Calculated properties

When NiPb3P4 (I-42m) (at 4 GPa) is calculated with PBEsol, the density of states within about 0.2 eV of the Fermi level is 0.233 states/eV per atom.
We ran rSCAN on GeZnO2 (P4/nmm) and found that its density of states within about 0.2 eV of the Fermi level is 0.134 states/eV per atom.
When RuNiAl2 (P4/mmm) ((001) biaxial strain, ε = -1%) is calculated with PET-OMat-S (machine-learned potential) (remark: without LO-TO splitting), the highest zone-center phonon is 374 cm-1.
We ran PET-MAD-S 1.6 (machine-learned potential) on TiSi4C5 (R3m) and found that its bulk modulus is 197 GPa.
We ran PET-OMat-S (machine-learned potential) on W2TiIrO8 (Cmm2) (remark: doubtful: it relaxed to a cell whose proportions differ from the given one's by over 8%) and found that its bulk modulus is 224 GPa.
When CdZn3S4 (P3m1) (+3% biaxial (0001) strain at constant perpendicular cell length) is calculated with Stillinger-Weber (force field), the energy relative to the unstrained cell is 22.66 meV/atom and the mean in-plane stress, positive in tension is 5.556 GPa.
We ran PET-OMat-S (machine-learned potential) on Ca2AuAgSb4 (P-4m2) and found that its elastic constant C11 is 84.12 GPa, its elastic constant C12 is 29.82 GPa, its elastic constant C13 is 34.87 GPa, its elastic constant C33 is 63.62 GPa and its elastic constant C44 is -33.58 GPa.
When K2SnF6 (P-3) is calculated with PBEsol (remark: doubtful), the hole mass (harmonic mean over directions) is 6.465 m_e.
When GaAlSb2 (P-4m2) is calculated with PBE, the density is 4.685 g/cm³, the mean distance to the nearest neighbour is 2.695 Å, the lattice constant a is 4.405 Å, the lattice constant c is 6.215 Å and the mean distance from the Sb site to its 4 nearest neighbours is 2.695 Å.
When fluorite-type CoSi2 (Fm-3m) is calculated with PBE, the density of states within about 0.2 eV of the Fermi level is 0.333 states/eV per atom and the mean Fermi velocity is 7.626 10⁵ m/s.
We ran GFN1-xTB (tight binding) on NbW2MoSe8 (P3m1) and found that its density of states within about 0.4 eV of the Fermi level is 0.296 states/eV per atom.
We ran PBE on LaScNiO4 (I4mm) (at 4 GPa) and found that its density of states within about 0.2 eV of the Fermi level is 0.262 states/eV per atom, its spin polarisation near the Fermi level is -60.37 % and its largest spin moment on one atom is 0.390 μB.
In the lab, TiCu (P4/mmm) at ambient pressure shows a volume of 14.08 Å³/atom (diffraction). We ran EAM (force field) on TiCu (P-6m2) (at 10 GPa) (remark: doubtful: it relaxed to a cell whose proportions differ from the given one's by over 8%) and found that its volume is 13.8 Å³/atom.
When NbSb2 (monoclinic marcasite-type, C2/m) is measured, a = 10.23, b = 3.63 Å (ceramic, 300 K, powder XRD, on the paper's own axes). When unstrained NbSb2 (monoclinic, C2/m) is measured, the density is 8.22 g/cm³. We ran r²SCAN on NbSb2 (C2/m) ((010) biaxial strain, ε = +1.6%) and found that its lattice constant a is 10.45 Å, its lattice constant b is 3.632 Å, its lattice constant c is 8.532 Å, its density is 7.974 g/cm³, its mean distance to the nearest neighbour is 2.886 Å and its shortest distance from Sb to its first shell of neighbours is 2.854 Å.
When ZrI4 (P-43m) ((001) biaxial strain, ε = -2%) is calculated with CHGNet 0.3.0+D3(BJ) (machine-learned potential), the energy relative to the unstrained cell is 1.325 meV/atom and the mean in-plane stress, positive in tension is -0.244 GPa.
When TaSiC2 (P63mc) (at 5 GPa) is calculated with rev-vdW-DF2, the density of states within about 0.2 eV of the Fermi level is 0.337 states/eV per atom.
When NaLi2V6O12 (P-3) is calculated with PBE+U, the formation energy is -2.46 eV/atom.
When InGa3P4 (P-4m2) is calculated with PET-OMat-S+D3(BJ) (machine-learned potential), the shear modulus (Hill average) is 42.11 GPa, the Young's modulus (Hill average) is 106.7 GPa, the elastic constant C11 is 140.8 GPa, the elastic constant C12 is 29.30 GPa, the elastic constant C13 is 57.34 GPa and the elastic constant C33 is 115.2 GPa.
When Sr3ScCrO6 (R-3c) is calculated with r²SCAN, the computed gap between filled and empty bands at the mesh's k-points, which can be wider than the band gap (0 if under 0.1 eV) is 2.96 eV.
We ran PET-OMat-S (machine-learned potential) on HoFe2Sn2 (I4/mmm) and found that its formation energy is -0.10 eV/atom.
When Ga2AlSb3 (P63mc) is calculated with PBEsol, the volume is 28.8 Å³/atom.
We ran r2SCAN+rVV10 on CoWP (Pnma) and found that its computed band gap is 0.00 eV.
We ran MACE-MPA-0 (machine-learned potential) on a 2D sheet of AsSbSeTe2 (remark: without LO-TO splitting) and found that its highest zone-center phonon is 199 cm-1.
We ran PBE on B2AlN3 (R3) and found that its volume is 7.5 Å³/atom.